First-principles data

Formula & Space group & Method & Remark & Largest spin moment on one atom [μB] & measured \\
\hline
FeBr$_3$ (iron tribromide) & R$\bar{3}$ & r²SCAN+rVV10 & - & 3.907 & ordered moment 4.9 μB (single crystal, for Fe, 4.8 K, single-crystal neutron diffraction) \\
Mn2 O4 Y1 & C2/c & GGA-PBE & not the ground state & 4.388 & - \\
Cr1 Na1 S1 Se1 & R3m & LDA+U & - & 3.228 & - \\
Al4 Mn1 Te8 Zn1 & P1 & r²SCAN & - & 4.291 & - \\